DFT results

* O3-NaCoO2 (R-3m): PET-OMat-S (machine-learned potential) atomic volume 9.6 Å³/atom
* C1 Mo1 N2 Ti2 (P3m1): DFT (r2SCAN) atomic volume 9.8 Å³/atom
* β-LiAl, [111] axis strained uniaxially by +3%: DFT-PBEsol atomic volume 16.2 Å³/atom
* φ-AgIn2 (I4/mcm), +0.5% biaxial strain in the (001) plane: DFT-PBEsol atomic volume 21.9 Å³/atom; vs experimental value: unstrained AgIn2 (I4/mcm): volume 22.17 Å³/atom (diffraction)
* rock-salt HfN (Fm-3m), at 20 GPa: DFT-PBE atomic volume 10.8 Å³/atom; vs experimental value: HfN (Fm-3m) at ambient pressure: volume 11.53 Å³/atom (diffraction)
* 3R-AgInO2: DFT-PBEsol atomic volume 14.7 Å³/atom; vs experimental value: volume 14.63 Å³/atom (diffraction)
* AuGa2 (Fm-3m), -2.4% uniaxial strain along [001]: CHGNet 0.3.0 (machine-learned potential) atomic volume 19.9 Å³/atom; vs experimental value: unstrained AuGa2 (Fm-3m): volume 18.57 Å³/atom (diffraction)
* lanthanum osmium silicide (LaOs2Si2) (I4/mmm): DFT-PBEsol atomic volume 17.5 Å³/atom